## tetragonal WPtNi₆ in P4/mmm, tetragonal
r2SCAN meta-GGA results
formation energy: -0.04 eV atom⁻¹

## hexagonal ZrPdNiAl in P-6m2, hexagonal
DFT (PBEsol) results
formation energy: -0.72 eV atom⁻¹

## Rh2Pd2SbAs in P4mm
r2SCAN+SOC results
remark: doubtful: it includes the strain energy of another functional's geometry
formation energy: -0.47 eV atom⁻¹

## Hf2ZrN in Cmmm
optB88-vdW results
formation energy: -1.14 eV atom⁻¹

## AuSn4 in I41/a
DFT (PBEsol) results
formation energy: -0.09 eV atom⁻¹
experiment: AuSn4 (Aea2): formation enthalpy -39.5 kJ/mol, or -0.08188 eV/atom (solution calorimetry)

## monoclinic CdAg₃ in C2/m, monoclinic
PET-OMAD-S (machine-learned potential) results
formation energy: -0.05 eV atom⁻¹

## orthorhombic WIr₅ in Amm2, orthorhombic
OFR2 results
remark: doubtful: it includes the strain energy of another functional's geometry
formation energy: -0.16 eV atom⁻¹

## C18H10Te2 in P21/c
HSE06+D3(BJ) results
formation energy: 0.11 eV atom⁻¹

## tetragonal Cr₂Au₃Cu in P4/mmm, tetragonal
PET-OMat-S (machine-learned potential) results
remark: not the ground state
formation energy: 0.12 eV atom⁻¹

## Ga6AlN2Sb5 in Cm
PET-OMat-S (machine-learned potential) results
formation energy: 0.02 eV atom⁻¹

## monoclinic Cu₄PbGeS₄Se₂ in Cm, monoclinic
BEEF-vdW results
remark: doubtful: it includes the strain energy of another functional's geometry
formation energy: -0.27 eV atom⁻¹

## tetragonal Cd₃InTa₂Pd₁₈ in I4mm, tetragonal
DFT (PBEsol) results
formation energy: -0.42 eV atom⁻¹

## orthorhombic Ag₃ClI₂ in Imm2, orthorhombic
SCAN+rVV10 results
formation energy: -0.44 eV atom⁻¹

## TiCuPtAl in F-43m
SOGGA11 results
formation energy: -0.76 eV atom⁻¹

## Co2Pd5Ni5 in C2/m
SevenNet-0 (machine-learned potential) results
formation energy: 0.06 eV atom⁻¹

## orthorhombic KAlTe₂ in Cccm, orthorhombic
r2SCAN+D3(BJ) results
remark: doubtful: it includes the strain energy of another functional's geometry
formation energy: -0.89 eV atom⁻¹

## rhombohedral RbDyO₂ in R-3m, rhombohedral
SevenNet-0 (machine-learned potential) results
formation energy: -2.73 eV atom⁻¹

## hexagonal ZrNi₇ in P-6m2, hexagonal
SCAN+rVV10 results
remark: doubtful: it includes the strain energy of another functional's geometry
formation energy: -0.09 eV atom⁻¹

## tetragonal TaRhAu in I4mm, tetragonal
WC results
remark: doubtful: it includes the strain energy of another functional's geometry
formation energy: -0.37 eV atom⁻¹

## hexagonal RePt₅ in P-62m, hexagonal
DFT (PBEsol) results
formation energy: -0.01 eV atom⁻¹

## tetragonal GeSi₅C₆ in P-4m2, tetragonal
SCAN results
remark: doubtful: it includes the strain energy of another functional's geometry
formation energy: -0.21 eV atom⁻¹

## V8Ni in I4/mmm
OFR2 results
remark: doubtful: it includes the strain energy of another functional's geometry
formation energy: -0.07 eV atom⁻¹

## Ni2CuPb in Fm-3m
HSE06 hybrid DFT results
formation energy: 0.09 eV atom⁻¹

## monoclinic ordered InZrSe₁.₅S₁.₅ in Pm, monoclinic
DFT (PBEsol) results
formation energy: -0.90 eV atom⁻¹